Within r2SCAN, Ba4AgHgGeSb (space group R3m) is found to have a volume of 35.3 Å³ per atom. Within HSE06 with spin-orbit coupling, HgAlSbTe (space group Pmn2_1) is found to have a share of Rashba's pattern in the valence edge's spins in HSE06 of 56 %. TlSbTe2 (space group P2_1/c) (temperature: 300) was studied in r2SCAN+rVV10, where its lattice thermal conductivity in its best direction at 300 K by the Boltzmann equation in r2SCAN equals 0.57 W/(m K), its mean lattice thermal conductivity with one isotope of each element at 300 K by the Boltzmann equation in r2SCAN equals 0.42 W/(m K), its share of the heat-carrying phonons' scattering that is by four-phonon collisions at 300 K by the Boltzmann equation in r2SCAN equals 16.1 %, its free path beyond which half of the heat is carried at 300 K by the Boltzmann equation in r2SCAN equals 6.4 nm, its lattice thermal conductivity along a at 300 K by the Boltzmann equation in r2SCAN equals 0.29 W/(m K) and its lattice thermal conductivity along b at 300 K by the Boltzmann equation in r2SCAN equals 0.57 W/(m K). As measured, TlSbTe2 (α-NaFeO2 type, R-3m) has a thermal conductivity of 0.6 W/(m K) (lattice part). Within r2SCAN, from the optical spectrum, Cs8Rb3O4 (space group P-3m1) is found to have a plasma energy of the free electrons of 1.92 eV. AlTaO4 (space group I4_1md) (temperature: 300) was studied in r2SCAN, where its lattice thermal conductivity in its best direction at 300 K by the Boltzmann equation in r2SCAN equals 10.99 W/(m K), its mean lattice thermal conductivity with one isotope of each element at 300 K by the Boltzmann equation in r2SCAN equals 10.88 W/(m K), its share of the heat-carrying phonons' scattering that is by four-phonon collisions at 300 K by the Boltzmann equation in r2SCAN equals 4.5 %, its free path beyond which half of the heat is carried at 300 K by the Boltzmann equation in r2SCAN equals 40.1 nm, its lattice thermal conductivity along a at 300 K by the Boltzmann equation in r2SCAN equals 10.99 W/(m K) and its lattice thermal conductivity along b at 300 K by the Boltzmann equation in r2SCAN equals 10.99 W/(m K). When AlTaO4 (C2/m) is measured, the thermal conductivity is 3.9 W/(m K) (polycrystal, 94.5% dense, 298 K, laser flash with DSC heat capacity). Within r2SCAN, AlB2 (space group R-3m) is found to have a shear modulus of 111 GPa and a Young's modulus of 276 GPa. Experiment gives AlB2 (P6/mmm) a Young's modulus of 500 GPa (platelet). ZrTa2B6 (space group P6/mmm) (spin-orbit: if heavy) was studied in the Boltzmann equation for a metal (on r2SCAN's electron-phonon coupling, with PBEsol's spin-orbit correction), where its phonon-limited resistivity at 300 K equals 8.82 μΩ cm, its phonon-limited resistivity at 300 K along the best direction in r2SCAN, with any correction for spin-orbit coupling equals 7.84 μΩ cm, its ratio of the highest to the lowest resistivity by direction in r2SCAN, with any correction for spin-orbit coupling equals 1.50, its mean free path of electrons at 300 K in r2SCAN, with any correction for spin-orbit coupling equals 11.6 nm, its Drude lifetime of the electrons at 300 K in r2SCAN, with any correction for spin-orbit coupling equals 11.6 fs and its resistivity at 300 K of a square wire 8 nm wide in r2SCAN, with any correction for spin-orbit coupling equals 17.4 μΩ cm. Pt2TaO6 (space group P42/mnm) was studied in r2SCAN, where its largest atomic moment equals 0.26 μB, its magnetisation equals 0.11 T, its size of the spin polarisation at Fermi level equals 41 % and its lead of parallel spins over the best other order equals 26 meV per magnetic atom. The (110) surface of TmH2 (space group Fm-3m) was studied in PBEsol, where its work function equals 2.31 eV. Within HSE06, SiS2 (space group P2_1/c) is found to have a calculated band gap of 4.08 eV. Within r2SCAN, the NaBiTe2 (311) surface (space group Fd-3m) is found to have a surface energy of 0.34 J/m². Within r2SCAN, the Zn4Be3Ge3O13 (110) surface (space group P-43n) is found to have an ionization energy of 7.18 eV. MgAl2GeN4 (space group Cmc2_1) was studied in r2SCAN, where its magnetic moment equals 0.00 μB per atom. Within r2SCAN, DyCu2Ga3 (space group P6/mmm) is found to have a volume of 16.1 Å³ per atom. Within r2SCANh, MgWO4 (space group P-1) (remark: without LO-TO splitting) is found to have a highest zone-center phonon of 987 cm⁻¹. When MgWO4 (P2/c) is measured, the highest zone-centre phonon is 917 cm⁻¹ (Raman spectroscopy). PbSb (space group P6_3/mmc) was studied in LDA, where its formation energy equals 0.09 eV per atom. Within r2SCAN, La2HgO4 (space group P-3m1) is found to have a bulk modulus of 100 GPa. SrBi2SnS5 (space group P3m1) was studied in r2SCAN with the gap of HSE06, with independent particles, where its film's extinction coefficient k at 365 nm equals 1.70 and its film's refractive index n at 365 nm equals 4.13. ScFe3Co4 (space group Im-3m) was studied in r2SCAN, where its magnetic moment equals 1.85 μB per atom. Within r2SCAN+rVV10, CaFe2O4-type SrY2O4 is found to have a volume of 14.5 Å³ per atom. As measured, it has a volume of 14.58 Å³/atom (diffraction). Within r2SCAN, Hf2TiPt3Zn3 (space group P6_3/mmc) is found to have a bulk modulus of 162 GPa. Li2IrSi3 (space group P6_3/mmc) was studied in r2SCAN, where its formation energy equals -0.51 eV per atom. ZrMo4O14 (space group P-1) was studied in rev-vdW-DF2, where its magnetic moment equals 0.00 μB per atom. Within r2SCAN, Ba2MgIrO6 (space group Fm-3m) is found to have a highest zone-centre line's slope with pressure of 6.11 cm⁻¹ per GPa, a highest zone-centre line's Grüneisen parameter of 1.10, a highest Raman-active line's slope with pressure of 6.11 cm⁻¹ per GPa, a least Grüneisen parameter of a zone-centre line above 50 cm⁻¹ of 0.70, a bulk modulus under hydrostatic pressure of 134 GPa and a highest vibration at Γ, without the longitudinal shift of 744 cm⁻¹. Within r2SCAN, averaged at 300 K, over all directions, Hf3SnO8 (space group Immm) is found to have a mean hole mass of 1.96 mₑ. Within r2SCAN+U, MoBO3 (space group P6_322) is found to have a free path beyond which half of the heat is carried at 300 K by the Boltzmann equation in r2SCAN+U of 74.6 nm and a share of the heat-carrying phonons' scattering that is by four-phonon collisions at 300 K by the Boltzmann equation in r2SCAN+U of 3.2 %. CrTi2V2O8 (space group P1) was studied in r2SCAN+U, where its bulk modulus equals 190 GPa. CsInSb2As2 (space group C2) (temperature: 600, bands: hse06, carriers: electrons, doping: 19) was studied in phonons at Γ and the response to a field (r2SCAN), where its static permittivity, as AMSET was given it equals 11.2 and its polar phonon's effective energy equals 11 meV. Within a fit to the RPA's screening (on r2SCAN's bands), TiTeSe2O8 (space group Ibca) is found to have an inverse range of the screening of 1.32 Å⁻¹. Ag2CdSiTe4 (space group I-42m) (temperature: 600, bands: hse06, carriers: electrons, doping: 19) was studied in phonons at Γ and the response to a field (r2SCAN+rVV10), where its static permittivity, as AMSET was given it equals 11.7 and its polar phonon's effective energy equals 18 meV. the LiAgGa2Se4 (110) surface (space group I-4) was studied in r2SCAN, where its surface energy equals 0.41 J/m². Within r2SCAN+U+rVV10, NbMoF8 (space group Cmmm) is found to have a largest atomic moment of 1.59 μB, a magnetisation of 0.00 T and a lead of parallel spins over the best other order of -7 meV per magnetic atom.